Task: estimate the LDA result for the (11-20) surface of ScInO3 (R-3) (10.7 Å film).
Answer: conduction band minimum below the vacuum level 4.53 eV

Task: estimate the GGA-PBEsol result for a Hf-for-Ta substitution (HfTa) in Co<sub>4</sub>NbTa (No. 216) (substituted fraction x = 1/4) (remark: doubtful: the average over energy may be far from the value at the Fermi level itself, and can even change the other way).
Answer: spin polarisation near the Fermi level -8.06 %

In the lab, SnAgLi2 (Fm-3m) shows a volume of 17.68 Å³/atom (diffraction).
Q: What does PET-OMat-S (machine-learned potential) give for SnAgLi<sub>2</sub> (No. 225)?
A: The volume is 17.4 Å3/atom.

Task: estimate the GGA-PBEsol result for the (110) surface plane of CaF2-type cobalt disilicide (3.8 Å thick layer).
Answer: mean distance to the closest neighbouring atom 2.267 Å, slab thickness between the outermost nuclei 2.022 Å and separation of the closest pair of atoms 2.267 Å

Task: estimate the GGA-PBEsol result for the (111) surface plane of cubic argentous oxide (No. 224) (5.4 Å thick layer).
Answer: valence band maximum below the vacuum level 5.40 eV

Task: estimate the PW91 result for a (111) thin film of cadmium metal (approximately 13 Å thick, with Sb on the outermost Cd sites) (remark: doubtful).
Answer: D(E) averaged from about 0.2 eV below to about 0.2 eV above E<sub>F</sub> 0.443 states/eV per atom

Q: What does HSE06 give for a Ti-for-Lu substitution (TiLu) (site 1 of 2) in GaLuO<sub>3</sub> (No. 185) (substituted fraction x = 1/6)?
A: The theoretical maximum gap around the Fermi energy is 4.304 eV, the theoretical highest occupied to lowest unoccupied eigenvalue gap is 0.000 eV, the net spin magnetization integrated over the cell is 1 μ_B and the maximum site-projected spin moment is 0.737 μ_B.

Q: What does SCAN give for a neutral Nb vacancy defect (VNb) (4-fold site) in Nb<sub>2</sub>ScYO<sub>8</sub> (No. 3) (24-atom supercell)?
A: The theoretical maximum gap around the Fermi energy is 1.911 eV and the theoretical highest occupied to lowest unoccupied eigenvalue gap is 0.000 eV.

Task: estimate the r²SCAN result for Ge substituting for Si in Co3NiSi8 (Pm-3m) (1 in 16).
Answer: D(E) averaged from about 0.4 eV below to about 0.4 eV above E<sub>F</sub> 0.250 states/eV per atom

Task: estimate the PBE+D3(BJ) result for TaW2ZrSe8 (Pmm2).
Answer: volume 21.2 Å3/atom

Task: estimate the PBE0@PBE result for the (001) surface plane of NaKTe (No. 62) (18.8 Å thick layer).
Answer: theoretical energy band gap 3.21 eV

Q: What does PBE+D3(BJ) give for an ultrathin sheet of Sn<sub>3</sub>ZrSe<sub>8</sub> (No. 164) (2 layers thick) (remark: doubtful: the gap is so narrow that the bands may be inverted)?
A: The hole effective mass m<sub>h</sub>* harmonically averaged over directions is 0.519 m0.